First-principles data

PBEsol run on CsCl-type CsBr (space group Pm-3m) finished: average volume per atom = 38.0 Å^3/atom
PET-MAD-S 1.6 (machine-learned potential) run on wurtzite CdS (space group P63mc) finished: average volume per atom = 25.4 Å^3/atom [measured: volume = 25.12 Å³/atom (diffraction)]
EAM (force field) run on ZrTi (space group P-6m2), (1+1) SL finished: average volume per atom = 20.4 Å^3/atom
PBEsol run on RuOs (space group P-6m2), (1+1) SL finished: average volume per atom = 13.6 Å^3/atom
PBE run on MoWN2 (space group P-6m2), (4+4) SL finished: average volume per atom = 10.1 Å^3/atom
PET-OMat-S (machine-learned potential) run on Ni3SeS (space group R32), 2 + 2 superlattice finished: average volume per atom = 14.3 Å^3/atom
r²SCAN+D3(BJ) run on TaNbS2Te2 (space group P3m1) finished: average volume per atom = 23.3 Å^3/atom
PBE run on TiTaN2 (space group P-6m2) finished: average volume per atom = 10.2 Å^3/atom
PBEsol run on ZrCrCN (space group P3m1) finished: average volume per atom = 10.6 Å^3/atom
MACE-MPA-0 (machine-learned potential) run on Mg2AuAgZnCd (space group P-6m2), (1+1) SL finished: average volume per atom = 18.9 Å^3/atom
PBEsol run on Fe2SbSe (space group P-6m2) finished: average volume per atom = 15.6 Å^3/atom
PBE run on LaNiC2 (space group Amm2) finished: average volume per atom = 14.0 Å^3/atom
MACE-MPA-0 (machine-learned potential) run on GaZnSb (space group F-43m) finished: average volume per atom = 24.1 Å^3/atom
PET-OMAD-S (machine-learned potential) run on ScAlB2N4 (space group P3m1), (2+2) SL finished: average volume per atom = 9.0 Å^3/atom
PBE run on InBN2 (space group P3m1) finished: average volume per atom = 10.7 Å^3/atom
PBE run on TiTaMo (space group Imma) finished: average volume per atom = 17.0 Å^3/atom
PET-OMAD-S (machine-learned potential) run on AlN finished: average volume per atom = 10.5 Å^3/atom [measured: volume = 10.43 Å³/atom (diffraction)]
PBE run on Ti2Ta2CN (space group Cmmm), (1+1) SL finished: average volume per atom = 13.3 Å^3/atom
PET-MAD-S 1.6 (machine-learned potential) run on Ta4Si3Ge (space group Pmmm) finished: average volume per atom = 16.1 Å^3/atom
PET-OMat-S (machine-learned potential) run on CoPtNi (space group P3m1) finished: average volume per atom = 12.8 Å^3/atom
MACE-MPA-0 (machine-learned potential) run on half-Heusler NiZnSb finished: average volume per atom = 17.7 Å^3/atom
PBEsol run on CuTaO3 (space group R-3c) finished: average volume per atom = 10.9 Å^3/atom
PET-OMat-S (machine-learned potential) run on SrCa (space group Pmmm), (3+3) SL finished: average volume per atom = 48.2 Å^3/atom
PET-MAD-S 1.6 (machine-learned potential) run on ZrTiSi2 (space group Pmn21) finished: average volume per atom = 16.3 Å^3/atom